{"formula": "Na3WO3F3", "sg": "R3", "xc": "r2SCAN+rVV10", "formation enthalpy [eV/atom]": -2.74}
{"formula": "SrWTeO6", "sg": "P-42_1m", "xc": "DFT-r2SCAN", "formation enthalpy [eV/atom]": -2.16}
{"formula": "TlPdF3", "sg": "Pm-3m", "xc": "DFT-r2SCAN", "formation enthalpy [eV/atom]": -1.68}
{"formula": "MnVO3(SO4)", "sg": "P2_1", "xc": "r2SCAN+U+rVV10", "formation enthalpy [eV/atom]": -1.86}
{"formula": "ZrCu2Be2Si", "sg": "Cmmm", "xc": "DFT-r2SCAN", "formation enthalpy [eV/atom]": -0.35}
{"formula": "Na2PtO3", "sg": "C2/m", "xc": "r2SCAN+rVV10", "formation enthalpy [eV/atom]": -1.36}
{"formula": "RbAgHfTe3", "sg": "P2_1/m", "xc": "DFT-PBE", "formation enthalpy [eV/atom]": -0.77}
{"formula": "ZrGeSi", "sg": "Cmcm", "xc": "DFT-PBEsol", "formation enthalpy [eV/atom]": -0.73}
{"formula": "TiFeSi", "sg": "P-62m", "xc": "DFT-PBE", "formation enthalpy [eV/atom]": -0.72}
{"formula": "NaMn2O4", "sg": "C2/m", "xc": "r2SCAN+U", "formation enthalpy [eV/atom]": -1.85}
{"formula": "AgF2", "sg": "Cmmm", "xc": "DFT-r2SCAN", "formation enthalpy [eV/atom]": -1.26, "measured": "AgF2 (Pbca): formation enthalpy -360.1 kJ/mol, or -1.244 eV per atom (at 298 K, from a thermochemical table)"}
{"formula": "SrIr2", "sg": "Fd-3m", "xc": "DFT-r2SCAN", "formation enthalpy [eV/atom]": -0.33}
{"formula": "CsW2Mo2Cl13", "sg": "C2", "xc": "r2SCAN+U+rVV10", "formation enthalpy [eV/atom]": -1.30}
{"formula": "LuNiGa2", "sg": "Cmcm", "xc": "DFT-r2SCAN", "formation enthalpy [eV/atom]": -0.68}
{"formula": "MoSi2-type OsAl2", "xc": "DFT-PBE", "formation enthalpy [eV/atom]": -0.54}
{"formula": "Mg4Mn2As2Te3", "sg": "R-3m", "xc": "r2SCAN+rVV10", "formation enthalpy [eV/atom]": -0.79}